Calculated properties

HfTa2Si6 (space group C222), neutral N interstitial, 36-atom cell, from the pure elements by r²SCAN+D3(BJ)-ATM+SOC (remark: doubtful: it includes the strain energy of another functional's geometry) -> defect formation energy 0.68 eV
TaSi3C4 (space group #156) by PBE -> lattice constant a 3.151 Å, lattice constant c 10.66 Å
ScSbSe2S, isolated sheet by HSE06 (remark: doubtful) -> electron affinity 3.51 eV
CuAsN2 (space group I-42d) by LDA -> lattice constant a 4.513 Å, lattice constant c 8.497 Å
Ag, (111) face, 9.6 Å thick film by PBE -> work function 4.47 eV [measured: work function 4.56 eV ((111) face)]
TaNbO5 (space group #8), (010) face, 9.6 Å thick film by PBE -> mean distance to the nearest neighbour 1.881 Å, distance between the film's outermost nuclei 8.685 Å, shortest distance between two atoms 1.786 Å
Ga4AlP4N (space group #8) by PBE -> hole mass (harmonic mean over directions) 0.384 m_e, energy of mixing from Ga4AlP5 and Ga4AlN5 in the Imm2 structure 126.4 meV/atom
Ni2CuAl (space group #25), (110) face, 8.3 Å thick film by EAM (force field) -> surface energy 1.45 J/m²
Mg5ZnO6 (space group Cmmm), (010) surface, 19.0 Å film by LDA -> electron affinity 1.84 eV
GaAlO3 (space group R32) by r²SCAN+D3(BJ) -> calculated widest gap near the Fermi level 5.052 eV, calculated gap between filled and empty levels 5.052 eV [measured: GaAlO3 (alloy, R-3c): band gap 6.45 eV (film, XPS energy-loss onset)]
ordered HfMo0.5W0.5O5 (space group #6) by HSE06+D3(BJ) (remark: doubtful: it includes the strain energy of another functional's geometry) -> energy of mixing from HfWO5 and HfMoO5 in the Pmc21 structure 1.501 meV/atom
delta′-NbN, neutral vacancy on the Nb sublattice (V_Nb), 36 atoms per supercell by PBE -> density of states within about 0.4 eV of the Fermi level 0.273 states/eV per atom